Calculated properties

crystal, space group, system, measured, functional, remark, result
Ga6AlP2As5, "Cm, #8", under uniaxial strain of -1% in the [100] direction, -, GGA-PBE, -, "energy relative to the unstrained cell 0.640 meV/atom; uniaxial stress, positive in tension -0.828 GPa"
Nb2S3Se, P3m1, -, -, GFN1-xTB (tight binding), doubtful: it relaxed to a cell whose proportions differ from the given one's by over 8%, lowest optical phonon at the zone centre (negative if imaginary) -47.03 cm⁻¹
SnGeSi2O8, "Cmm2, #35", "+3.6% strain along [100], no Poisson relaxation", -, HSE06@PBE, -, computed smallest direct gap 3.942 eV
Ti2NiCu, "P2_1/m, #11", -, -, rev-vdW-DF2, doubtful: it includes the strain energy of another functional's geometry, formation energy -0.23 eV/atom
TiSiC2, "P3m1, #156", at 9 GPa, -, GGA-PBE, -, mean electron effective mass 0.91 m_e
Cr2VTe4, "C2/m, #12", -2% (001) biaxial strain, -, GGA-PBEsol, -, volume 21.7 Å³/atom
HgZn2Sn, F-43m, -, -, GGA-PBEsol, -, density of states within about 0.2 eV of the Fermi level 0.388 states/eV per atom; mean Fermi velocity 11.32 10⁵ m/s
Ge2SbScSe5, -, "2D slab, +1% in-plane biaxial strain", -, r²SCAN, doubtful, electron affinity 4.19 eV
ZrTiSe4, "R-3m, #166", -, -, GGA-PBEsol, -, density of states within about 0.2 eV of the Fermi level 0.518 states/eV per atom
CdSrCrBiSe6, "F-43m, #216", -, -, SevenNet-l3i5 (machine-learned potential), -, lowest optical phonon at the zone centre (negative if imaginary) -91.93 cm⁻¹
Bi2InSbTe6, -, "2D slab, +0.5% in-plane biaxial strain", -, HSE03, -, computed band gap 0.68 eV
ZrV2N3, "I4/mmm, #139", with the lattice vectors of ZrTi2N3, -, DFT-LDA, -, density of states within about 0.2 eV of the Fermi level 0.688 states/eV per atom
Co2Cu2Al, "Imm2, #44", under uniaxial strain of -0.5% in the [100] direction, -, WC, -, density of states within about 0.2 eV of the Fermi level 0.662 states/eV per atom; spin polarisation near the Fermi level -37.35 %; largest spin moment on one atom 1.499 μB
La2O2Te, "I4/mmm, #139", -, volume 22.26 Å³/atom (diffraction), RPBE, -, volume 23.2 Å³/atom
Cd6ZnS7, I-4m2, -, -, DFT-LDA, -, formation energy -0.70 eV/atom
SiGe3, "Cm, #8", -, -, GGA-PBEsol, -, formation energy 0.01 eV/atom
Zn3SSeTe, "P3m1, #156", -1.5% (11-20) biaxial strain, -, Stillinger-Weber (force field), -, "energy relative to the unstrained cell 4.850 meV/atom; mean in-plane stress, positive in tension -2.199 GPa"
BiSbS3, -, 2D slab, -, DFT-LDA, -, computed band gap 0.75 eV
Zr6CN5, "C2/m, #12", +0.5% (010) biaxial strain, -, DFT-LDA, -, density of states within about 0.4 eV of the Fermi level 0.298 states/eV per atom
InGaSe2, "R3m, #160", -, -, PBE+D2, -, mean electron effective mass 0.07 m_e
C54 TiSi2, Fddd, +2% uniaxial strain along [001], -, GGA-PBEsol, -, longest distance from Ti to its first shell of neighbours 2.758 Å; mean transverse strain -0.279 %
ZrS2, "Fm-3m, #225", -, -, PET-OMAD-S (machine-learned potential), -, volume 19.6 Å³/atom
CoNi2GeAl2, "P4mm, #99", "+2.4% strain along [110], no Poisson relaxation", -, GGA-PBE, -, mean distance to the nearest neighbour 2.499 Å; shortest distance from Ni to its first shell of neighbours 2.505 Å; longest distance from Ni to its first shell of neighbours 2.942 Å
LiAg3Cl4, "P-43m, #215", -, -, r²SCAN, -, volume 25.0 Å³/atom